{"formula": "rhombohedral BiSnFe₂O₆", "sg": "R3, No. 146", "case": "neutral vacant Fe site (Va_Fe) (3-fold site), 40-atom supercell", "xc": "GGA-PBEsol", "remark": "not the ground state", "DOS within ~0.4 eV of EF [states/eV per atom]": 0.383, "electron spin polarization in an energy window around EF [%]": -64.19, "net magnetic moment of the simulation cell (spin only) [Bohr magnetons]": 33.98, "largest local magnetic moment (spin contribution) [Bohr magnetons]": 3.751}
{"formula": "Hf9TaNb2O3", "sg": "P-3m1", "xc": "OFR2", "DOS within ~0.4 eV of EF [states/eV per atom]": 0.625}
{"formula": "cubic RhSrAs", "sg": "P2₁3, No. 198", "xc": "mBEEF", "DOS within ~0.4 eV of EF [states/eV per atom]": 0.309}
{"formula": "orthorhombic Zn₂SnTiHf₂N₂", "sg": "Amm2, No. 38", "xc": "r2SCAN+rVV10", "DOS within ~0.4 eV of EF [states/eV per atom]": 0.501}
{"formula": "SrPt4Ga2", "sg": "P42/mnm", "case": "neutral Sr vacancy, 28-atom cell", "xc": "MGGAC", "DOS within ~0.4 eV of EF [states/eV per atom]": 0.345}
{"formula": "tetragonal Ni₅AuTe₈", "sg": "I4̄m2, No. 119", "case": "neutral vacant Ni site (Va_Ni) (6-fold site), 28-atom supercell", "xc": "GGA-PBEsol", "DOS within ~0.4 eV of EF [states/eV per atom]": 0.620}
{"formula": "tetragonal ZnPdLaGe₂", "sg": "I4̄m2, No. 119", "case": "substitutional Ga impurity at the Zn site (Ga_Zn), 1 out of 5", "xc": "r²SCAN", "DOS within ~0.4 eV of EF [states/eV per atom]": 0.229}
{"formula": "tetragonal Zn₄SrSi₃", "sg": "P4/mmm, No. 123", "case": "substitutional Ba impurity at the Sr site (Ba_Sr), 1 out of 4", "xc": "HISS", "DOS within ~0.4 eV of EF [states/eV per atom]": 0.165}
{"formula": "Pd3In7", "sg": "Im-3m", "case": "Sn substituting for In (4-fold site), 1 in 28", "xc": "vdW-DF3-opt2", "DOS within ~0.4 eV of EF [states/eV per atom]": 0.234}
{"formula": "tetragonal Au₂Ti", "sg": "I4/mmm, No. 139", "case": "substitutional Mo impurity at the Au site (Mo_Au), 1 out of 18", "xc": "r²SCAN", "DOS within ~0.4 eV of EF [states/eV per atom]": 0.507, "electron spin polarization in an energy window around EF [%]": 15.44, "net magnetic moment of the simulation cell (spin only) [Bohr magnetons]": 2.936, "largest local magnetic moment (spin contribution) [Bohr magnetons]": 0.974}
{"formula": "NiCu5", "sg": "Amm2", "case": "neutral Cu vacancy (site 3 of 5), 36-atom cell", "xc": "HLE17", "DOS within ~0.4 eV of EF [states/eV per atom]": 0.358}
{"formula": "tetragonal BiSrBaF₂", "sg": "I4mm, No. 107", "case": "neutral F interstitial (Fᵢ), 25-atom supercell", "xc": "BEEF-vdW", "remark": "doubtful: the average over energy may be far from the value at the Fermi level itself, and can even change the other way", "DOS within ~0.4 eV of EF [states/eV per atom]": 0.085}
{"formula": "h-ditungsten trinitride", "xc": "LDA", "DOS within ~0.4 eV of EF [states/eV per atom]": 0.414}
{"formula": "monoclinic Ni₂Ru₃Rh", "sg": "Pm, No. 6", "xc": "r²SCAN", "remark": "doubtful: a missing or small moment may come from starting with too little spin, or none", "DOS within ~0.4 eV of EF [states/eV per atom]": 1.267}
{"formula": "hexagonal Ni₁₂Gd₂As₇", "sg": "P6̄, No. 174", "case": "substitutional La impurity at the Gd site (La_Gd) (18-fold site), 1 out of 4", "xc": "GGA-PBEsol", "DOS within ~0.4 eV of EF [states/eV per atom]": 0.619, "electron spin polarization in an energy window around EF [%]": -5.91, "net magnetic moment of the simulation cell (spin only) [Bohr magnetons]": 21.16, "largest local magnetic moment (spin contribution) [Bohr magnetons]": 6.981}
{"formula": "tetragonal In₂Ni₆N", "sg": "P4/mmm, No. 123", "case": "neutral vacant Ni site (Va_Ni) (13-fold site), 36-atom supercell", "xc": "MS-B86bl", "DOS within ~0.4 eV of EF [states/eV per atom]": 0.744}
{"formula": "cubic AlFeCo₂", "sg": "Fm3̄m, No. 225", "xc": "GGA-PBEsol", "DOS within ~0.4 eV of EF [states/eV per atom]": 0.452, "electron spin polarization in an energy window around EF [%]": -4.19, "largest local magnetic moment (spin contribution) [Bohr magnetons]": 2.735, "measured": "CoFe0.5Al0.5 (Pm-3m): ordered moment = 2.68 μB (film, 10 nm, for Fe, 300 K, XMCD sum rules)"}
{"formula": "rhombohedral Y₈GeAs₄S₃", "sg": "R3̄m, No. 166", "case": "substitutional Sb impurity at the As site (Sb_As) (site 2 of 2), 1 out of 8", "xc": "OFR2", "DOS within ~0.4 eV of EF [states/eV per atom]": 0.242}
{"formula": "Y6As3TeS2", "sg": "C2/m", "case": "neutral As vacancy (site 2 of 2), 36-atom cell", "xc": "r²SCAN", "DOS within ~0.4 eV of EF [states/eV per atom]": 0.364}
{"formula": "monoclinic Ni₂Co₃O₈", "sg": "C2/m, No. 12", "xc": "GGA-PBEsol", "DOS within ~0.4 eV of EF [states/eV per atom]": 0.620, "electron spin polarization in an energy window around EF [%]": -6.47, "largest local magnetic moment (spin contribution) [Bohr magnetons]": 1.081}
{"formula": "monoclinic W₃NbS₄Te₄", "sg": "Pm, No. 6", "case": "substitutional Fe impurity at the W site (Fe_W) (next to 1 S), 1 out of 6", "xc": "rVV10", "DOS within ~0.4 eV of EF [states/eV per atom]": 0.376, "electron spin polarization in an energy window around EF [%]": 1.03, "net magnetic moment of the simulation cell (spin only) [Bohr magnetons]": 0.771, "largest local magnetic moment (spin contribution) [Bohr magnetons]": 0.749}
{"formula": "tetragonal AlSc₂Si₂", "sg": "P4/mbm, No. 127", "case": "neutral Si antisite on the Sc site (Si_Sc), 30-atom supercell", "xc": "HSE", "DOS within ~0.4 eV of EF [states/eV per atom]": 0.299}
{"formula": "tetragonal Al₂W₂Mo₃Ta", "sg": "I4mm, No. 107", "xc": "optB88-vdW", "DOS within ~0.4 eV of EF [states/eV per atom]": 0.926, "mixing enthalpy with respect to P4/mmm Ta₂WAl and P4/mmm Mo₂WAl [meV atom⁻¹]": 22.52}
{"formula": "trigonal PtZr₆Ge₂", "sg": "P31m, No. 157", "case": "neutral Pt antisite on the Zr site (Pt_Zr) (4-fold site), 27-atom supercell", "xc": "r²SCAN", "DOS within ~0.4 eV of EF [states/eV per atom]": 0.812}
{"formula": "VSi2", "sg": "P3212", "case": "Pb substituting for V, 1 in 9", "xc": "LDA", "DOS within ~0.4 eV of EF [states/eV per atom]": 0.444}
{"formula": "hexagonal RhLa₂Si₃", "sg": "P6/mmm, No. 191", "case": "neutral La antisite on the Rh site (La_Rh), 24-atom supercell", "xc": "GAM", "DOS within ~0.4 eV of EF [states/eV per atom]": 0.557}
{"formula": "trigonal VMoSe₂Te₂", "sg": "P3m1, No. 156", "xc": "v2-sregTM", "DOS within ~0.4 eV of EF [states/eV per atom]": 0.242, "electron spin polarization in an energy window around EF [%]": -27.76, "largest local magnetic moment (spin contribution) [Bohr magnetons]": 0.890}
{"formula": "cubic GaNiPdSc", "sg": "F4̄3m, No. 216", "case": "substitutional Hf impurity at the Sc site (Hf_Sc), 1 out of 8", "xc": "HSE", "DOS within ~0.4 eV of EF [states/eV per atom]": 0.422}
{"formula": "rhombohedral Pt₄Zr₃", "sg": "R3̄, No. 148", "case": "substitutional Pd impurity at the Pt site (Pd_Pt) (site 1 of 3), 1 out of 16", "xc": "AM05", "DOS within ~0.4 eV of EF [states/eV per atom]": 0.664}
{"formula": "rhombohedral In₄Pd₃Pt", "sg": "R3̄m, No. 166", "case": "neutral vacant Pd site (Va_Pd) (8-fold site), 32-atom supercell", "xc": "r2SCAN+SOC", "DOS within ~0.4 eV of EF [states/eV per atom]": 0.357}
{"formula": "hexagonal scandium monoselenide (ScSe)", "sg": "P6₃/mmc, No. 194", "case": "neutral vacant Se site (Va_Se) (site 2 of 2), 32-atom supercell", "xc": "HSE", "DOS within ~0.4 eV of EF [states/eV per atom]": 0.381}
{"formula": "tetragonal Al₃Ru₂", "sg": "I4/mmm, No. 139", "case": "substitutional Pt impurity at the Al site (Pt_Al) (next to 6 Al and 8 Ru), dopant: Pt, 16.7%", "xc": "optB88-vdW", "DOS within ~0.4 eV of EF [states/eV per atom]": 0.432}